formula  symmetry  case  functional  atomic volume [Å3/atom]  measured
L12 VIr3  -  at a pressure of 3 GPa  BEEF-vdW  14.1  VIr3 (Pm-3m) at ambient pressure: volume = 13.85 Å³/atom (diffraction)
CaPdO3  C2/m  -  MACE-MPA-0 (machine-learned potential)  13.2  -